## Hf2S3Te (space group P3m1)
HSEsol results
calculated electronic band gap: 0.00 eV

## Zn3P2 (space group Pn-3m)
HSE06 results
calculated electronic band gap: 0.00 eV
experiment: Zn3P2 (P42/nmc): band gap 1.5 eV (300 K, direct)

## ordered Hf$_{0.25}$Zr$_{0.75}$S$_{2}$ (space group I$\bar{4}$2m, No. 121), pressure: 0.5 GPa
PBEsol results
calculated electronic band gap: 0.81 eV

## paraelectric lithium metaniobate (space group R$\bar{3}$c, No. 167), biaxially strained by -3% in the (11$\bar{2}$0) plane
HSE06@PBE results
calculated electronic band gap: 4.44 eV
experiment: unstrained LiNbO3 (R3c): band gap 3.97 eV (optical absorption edge)